{"compound": "MgCd2Se3", "space_group": "Cmc21", "method": "r2SCAN", "clamped-ion permittivity ε∞ computed with the r2SCAN functional": 5.47}
{"compound": "Cd₈Al₈Sb₇PTe₈", "space_group": "P1", "system": "(110) facet", "method": "r2SCAN", "specific surface energy [J m-2]": 0.51}
{"compound": "CrB-type SrSi", "space_group": "Cmcm", "method": "r2SCAN", "bulk modulus B [GPa]": 47}
{"compound": "Mg₂PN₃", "space_group": "Cmc2₁", "method": "HSE06", "enthalpy of formation [eV per atom]": -1.02}
{"compound": "LaP₇ (lanthanum phosphide)", "space_group": "P2₁/c", "system": "substitutional Sr impurity at the La site (Sr_La)", "method": "the study of a defect (r2SCAN, against HSE06's band edges)", "defect formation energy E_f (EF at midgap, most favorable chemical potentials) [eV]": 0.55}
{"compound": "ZnGa₂SiAs₄", "space_group": "I4̄2m", "system": "gap: HSE06, wavelength: 589, thickness: 500", "method": "r2SCAN with independent particles and HSE06's gap, at long wavelengths", "static refractive index in the independent-particle approximation": 3.23, "zero-frequency birefringence at the independent-particle level": 0.015}
{"compound": "tetragonal AgGaS₂", "measured": "band gap 2.58 eV", "method": "DD-RSH-CAM with spin-orbit coupling", "calculated band-gap energy [eV]": 2.78}
{"compound": "DyPt₃Si₂ (dysprosium platinum silicide)", "space_group": "Imma", "method": "r2SCAN", "remark": "4f moments left out; the magnetic order is undecided", "maximum local magnetic moment [μ_B]": 0.11, "μ0M [T]": 0.03, "modulus of the electron spin polarization P(EF) [%]": 7}